| compound | symmetry | case | method | result | experiment |
|---|---|---|---|---|---|
| rhombohedral AgNO3 | No. 161 | - | PBEsol+D3(BJ) | volume 12.4 Å3/atom | AgNO3 (Pbca): volume = 12.97 Å³/atom (diffraction) |
| orthorhombic ZnPb7Te8 | No. 47 | - | HSE06 | E_f -0.42 eV/atom | - |
| orthorhombic CuCa2S3 | No. 71 | - | r2SCAN | volume 20.9 Å3/atom | - |
| monoclinic Hg2Cd2SSe3 | No. 6 | - | r²SCAN-L | volume 28.9 Å3/atom | - |
| tetragonal Ge2Si | No. 141 | +2% biaxial strain in the (110) plane | TASK | calculated energy band gap 0.73 eV | - |
| monoclinic Ga2In2AsP2Sb | No. 3 | - | PBEsol | volume 25.4 Å3/atom | - |
| IrTeBr | P3m1 | - | r²SCAN+D3(BJ) | harmonic mean of the directional hole effective masses 0.912 m0 | - |
| MgPd5Se | P4/mmm | on the lattice of MgPd5Te | PBEsol | N(E) within ~0.2 eV of EF 0.308 states/eV per atom | - |
| trigonal MoSiGe | No. 153 | -0.75% biaxial strain in the (0001) plane | HSE06 | lowest zone-centre optic mode frequency (negative when imaginary) 160.1 cm-1 | - |
| trigonal Al2Ga2N3P | No. 156 | -0.8% biaxial strain in the (0001) plane | PET-OMat-S (machine-learned potential) | volume 12.9 Å3/atom | - |
| tetragonal Ca2SrNSb | No. 123 | - | AFQMC | crystal binding energy relative to isolated atoms 3.735 eV/atom | - |
| orthorhombic Zn3Se2Te | No. 44 | +3% biaxial strain in the (001) plane, other dimensions held | Stillinger-Weber (force field) | strain energy per atom 22.06 meV per atom; avg. in-plane stress (+ = tension) 4.453 GPa | - |